Formula; Space group; Case; Functional; Remark; Result; observed
HfPtS2Se2; P3m1; neutral S vacancy (next to 3 Pt), 24-atom cell; HSE06+D3(BJ); -; "calculated widest gap near the Fermi level 0.270 eV; calculated gap between filled and empty levels 0.270 eV"; -
ilmenite-type zinc metasilicate; -; Si-site Sn, Sn doping level: 7.14%; DFT (PBEsol); doubtful: the cell isn't fully relaxed; "calculated widest gap near the Fermi level 3.533 eV; calculated gap between filled and empty levels 3.533 eV"; -
La1 O1 P1 Zn1; R-3m, no. 166; Zn-site In, on 1 of 8 sublattice sites; HSE06 hybrid DFT; -; "calculated widest gap near the Fermi level 1.554 eV; calculated gap between filled and empty levels 0.000 eV"; "undoped La1 O1 P1 Zn1 (phase not stated): optical gap = 1.7 eV (direct allowed; weak absorption tail below 3 eV, assigned with bulk data and calculations, optical absorption)"
YSc6GaN8; Pmm2; -; HSE06 hybrid DFT; -; "calculated widest gap near the Fermi level 1.161 eV; calculated gap between filled and empty levels 1.161 eV"; -
Li2LaAlO4; I-42m; Mg substituting for Li, 1 in 8; HSE06 hybrid DFT; -; "calculated widest gap near the Fermi level 5.830 eV; calculated gap between filled and empty levels 0.000 eV"; -
Ge1 S5 Sr4; I4, no. 79; neutral S on the Ge site, periodic cell with 40 atoms; LAK; -; "calculated widest gap near the Fermi level 1.876 eV; calculated gap between filled and empty levels 1.876 eV"; -
zinc germanate (Zn2GeO4); I41/amd, no. 141; Ge-site Bi, on 1 of 4 sublattice sites; DD-PBE0; doubtful; "calculated widest gap near the Fermi level 0.503 eV; net spin moment of the cell 0.500 μB; largest spin moment on one atom 0.089 μB"; undoped Zn2GeO4 (R-3): band gap = 4.68 eV
orthorhombic lanthanum disulfide; -; S-site Se (site 2 of 3), on 1 of 32 sublattice sites; DFT (PBEsol); -; "calculated widest gap near the Fermi level 0.304 eV; calculated gap between filled and empty levels 0.304 eV"; -
mercuric oxide (HgO); C2/c, no. 15; neutral vacancy on the Hg sublattice, periodic cell with 36 atoms; HISS+SOC; -; "calculated widest gap near the Fermi level 2.365 eV; calculated gap between filled and empty levels 2.365 eV"; undoped HgO (Pnma): band gap = 2.15 eV (300 K)
Rb2MgMnF6; Fm-3m; Ca substituting for Mg, 1 in 4; HSEsol; -; "calculated widest gap near the Fermi level 5.272 eV; calculated gap between filled and empty levels 5.272 eV; net spin moment of the cell 20 μB; largest spin moment on one atom 4.464 μB"; -
Ca2Ni2OF11; P1; close pair; HSE06 hybrid DFT; doubtful: the cell isn't fully relaxed; "calculated widest gap near the Fermi level 2.824 eV; calculated gap between filled and empty levels 2.824 eV; net spin moment of the cell 2 μB; largest spin moment on one atom 0.934 μB; interaction energy of the pair (negative for attraction) 0.019 eV"; -
ordered In0.25Al0.75N; Amm2, no. 38; neutral vacancy on the Al sublattice (site 2 of 2), periodic cell with 32 atoms; AM05; -; "calculated widest gap near the Fermi level 1.182 eV; calculated gap between filled and empty levels 0.000 eV"; -
TiPt4S10; P-3m1; neutral S vacancy (site 4 of 5), 45-atom cell; HSE06+D3(BJ); -; "calculated widest gap near the Fermi level 0.210 eV; calculated gap between filled and empty levels 0.210 eV"; -
Cd3Zn5S5Se3; Cm; -; HSE06 hybrid DFT; -; "calculated widest gap near the Fermi level 2.237 eV; calculated gap between filled and empty levels 2.237 eV"; -
rhombohedral double perovskite Ba2BiTaO6; -; -; M06-SX; -; "calculated widest gap near the Fermi level 4.031 eV; calculated gap between filled and empty levels 4.031 eV"; Ba2BiTaO6 (R-3): band gap = 3.2 eV (film, 40 nm, optical absorption)
Ca2 Co1 O6 Te1; P21/c, no. 14; neutral vacancy on the O sublattice (site 3 of 3), periodic cell with 40 atoms; r2SCAN+rVV10; doubtful: the cell isn't fully relaxed; "calculated widest gap near the Fermi level 1.029 eV; calculated gap between filled and empty levels 1.029 eV"; -
Al4 Ga3 N7; R-3m, no. 166; Ga-site In (site 1 of 2), In doping level: 11.1%; DD-RSH-CAM+SOC; -; "calculated widest gap near the Fermi level 4.615 eV; calculated gap between filled and empty levels 4.615 eV"; -
3R β-CuCNS; -; Cu-site Ni, on 1 of 8 sublattice sites; DD-RSH-CAM; doubtful; calculated widest gap near the Fermi level 2.749 eV; undoped CuCNS (beta, hexagonal (rhombohedral), R3m): band gap = 3.6 eV (powder, UV-visible absorption)
potassium difluoroiodate (KIO2F2); Pca21, no. 29; -; ωB97X; -; "calculated widest gap near the Fermi level 10.74 eV; calculated gap between filled and empty levels 10.74 eV"; -
K4 O5 Rh1; I4, no. 79; neutral Cu at an interstitial site, periodic cell with 30 atoms; HSE06 hybrid DFT; doubtful; calculated widest gap near the Fermi level 0.809 eV; -
Ga1 Ge1 Se1; R-3m, no. 166; neutral native Ge interstitial, periodic cell with 24 atoms; r2SCAN+D3(BJ); -; "calculated widest gap near the Fermi level 0.248 eV; calculated gap between filled and empty levels 0.000 eV"; -
Mg2C3; Pnnm; Re substituting for Mg, 1 in 16; HSE06 hybrid DFT; -; "calculated widest gap near the Fermi level 0.663 eV; calculated gap between filled and empty levels 0.663 eV; net spin moment of the cell 1 μB; largest spin moment on one atom 0.398 μB"; -
Ga4 O8 Ti1; P-1, no. 2; O-site S (next to 3 Ga), on 1 of 16 sublattice sites; HSE06 hybrid DFT; -; "calculated widest gap near the Fermi level 3.854 eV; calculated gap between filled and empty levels 3.854 eV"; -
Mg3 O7 Zn4; Imm2, no. 44; Mg-site In (site 2 of 2), on 1 of 6 sublattice sites; HSE06 hybrid DFT; -; "calculated widest gap near the Fermi level 2.349 eV; calculated gap between filled and empty levels 0.000 eV"; -